Compound & Space group & Theory & Remark & Result & experiment \\
\hline
Ag$_2$SnSiS$_4$ & Pmn2$_1$ & HSE06 & - & theoretical minimum vertical gap between the valence and conduction bands 2.71 eV; theoretical band-gap energy (incl. SOC) 2.39 eV; theoretical smallest direct gap including spin–orbit coupling (SOC) 2.69 eV & - \\
RbPrNb$_2$O$_7$ & Imma & r2SCAN & 4f levels left out & theoretical minimum vertical gap between the valence and conduction bands 2.44 eV & - \\
α-CuInSe$_2$ & - & HSE06 & - & theoretical minimum vertical gap between the valence and conduction bands 0.75 eV; theoretical band-gap energy (incl. SOC) 0.67 eV; theoretical smallest direct gap including spin–orbit coupling (SOC) 0.67 eV & band gap = 1.01 eV, band gap = 1.04 eV (chalcopyrite, single crystal, 300 K, spectroscopic ellipsometry) \\
BaAuScS$_3$ & P2$_1$/m & HSE06 & - & theoretical minimum vertical gap between the valence and conduction bands 0.82 eV; theoretical band-gap energy (incl. SOC) 0.77 eV; theoretical smallest direct gap including spin–orbit coupling (SOC) 0.77 eV & - \\
Cs$_2$NaFe(CN)$_6$ & P2$_1$/c & HSE06 & - & theoretical minimum vertical gap between the valence and conduction bands 3.08 eV & - \\
AuF$_2$ & I4/mcm & HSE06 & - & theoretical minimum vertical gap between the valence and conduction bands 1.97 eV; theoretical band-gap energy (incl. SOC) 1.57 eV; theoretical smallest direct gap including spin–orbit coupling (SOC) 1.57 eV & - \\
C$_{24}$H$_{14}$O & P2$_1$ & HSE06 & - & theoretical minimum vertical gap between the valence and conduction bands 2.68 eV; theoretical band-gap energy (incl. SOC) 2.65 eV & - \\
AsSBr & P2$_1$/c & HSE06 & - & theoretical minimum vertical gap between the valence and conduction bands 2.92 eV; theoretical band-gap energy (incl. SOC) 2.75 eV & AsSBr (phase not stated): optical gap = 2.67 eV (absorption edge) \\
FeTi(PO$_4$)$_2$ & P2$_1$/m & HSE06 & - & theoretical minimum vertical gap between the valence and conduction bands 2.11 eV & - \\
Na$_2$CoCl$_4$ & Pnma & HSE06 & - & theoretical minimum vertical gap between the valence and conduction bands 4.71 eV & - \\
Ni$_3$O$_2$(BO$_3$) & Pbam & HSE06 & - & theoretical minimum vertical gap between the valence and conduction bands 1.20 eV & - \\
Li$_2$Fe(CO$_3$)$_2$ & P2$_1$/c & HSE06 & - & theoretical minimum vertical gap between the valence and conduction bands 4.27 eV & - \\